Computed values

Q: What does RPBE give for an atomically thin sheet of MoSTe?
A: The theoretical electronic band gap is 0.9 eV.

Q: What does DFT (LDA) give for BP (Fmm2) (remark: without LO-TO splitting)?
A: The top zone-centre optical mode is 983 1/cm.
In the lab, BP (zinc blende, F-43m) shows a highest zone-centre phonon of 794 cm⁻¹ (300 K, Raman scattering).